Simulation summary

According to r²SCAN, NaYCoWO<sub>6</sub> (P2<sub>1</sub>, #4) has an a-axis length of 5.331 Å, a lattice constant b of 5.520 Å and a unit-cell edge length c of 7.754 Å. At the r²SCAN level, N replacing O in LaYSbO<sub>2</sub> (I4mm, #107) (substitution level 1/10) shows an a-axis length of 3.941 Å, a unit-cell edge length c of 13.98 Å, an average bond length at the dopant site (4 nearest neighbors) of 2.246 Å and a lattice volume change on a per-atom basis of 2.044 %. At the r²SCAN level, Ti<sub>12</sub>AgIn<sub>3</sub> (P4/mmm, #123) shows an a-axis length of 4.134 Å and a unit-cell edge length c of 16.54 Å. According to GGA-PBEsol, GaPb7S4Te4 (Cm) (close pair) has an a-axis length of 14.78 Å, a lattice constant b of 16.62 Å, a unit-cell edge length c of 10.64 Å and a shortest Ga–Ga distance of 3.340 Å. According to r²SCAN, As replacing S (next to 4 Pb and 2 Sn) in Pb<sub>7</sub>SnS<sub>6</sub>Se<sub>2</sub> (P2/m, #10) (substitution level 1/12) has an a-axis length of 7.396 Å, a lattice constant b of 4.209 Å, a unit-cell edge length c of 14.18 Å, an average bond length at the dopant site (6 nearest neighbors) of 2.966 Å and a lattice volume change on a per-atom basis of 0.097 %. According to GGA-PBEsol, Ni<sub>3</sub>Fe (R-3m, #166) has an a-axis length of 2.461 Å, a unit-cell edge length c of 24.19 Å, a D<sub>calc</sub> of 9.105 g/cm3, a mean NN distance of 2.461 Å and a shortest interatomic distance d<sub>min</sub> of 2.461 Å. According to HSE, K<sub>2</sub>CuNbSe<sub>4</sub> (Fddd, #70) has an a-axis length of 5.773 Å, a lattice constant b of 13.78 Å, a unit-cell edge length c of 24.27 Å, a D<sub>calc</sub> of 3.788 g/cm3, a mean NN distance of 2.687 Å and a shortest interatomic distance d<sub>min</sub> of 2.402 Å. In experiments on K2CuNbSe4 (Fddd), a = 5.745, b = 13.444, c = 23.907 Å (on the paper's own axes). According to HSE, CaAl<sub>2</sub>O<sub>4</sub> (P2<sub>1</sub>/m, #11) has an a-axis length of 5.553 Å, a lattice constant b of 3.767 Å and a unit-cell edge length c of 7.056 Å. Experiment gives it a = 5.556, b = 3.763, c = 7.056 Å (on the paper's own axes).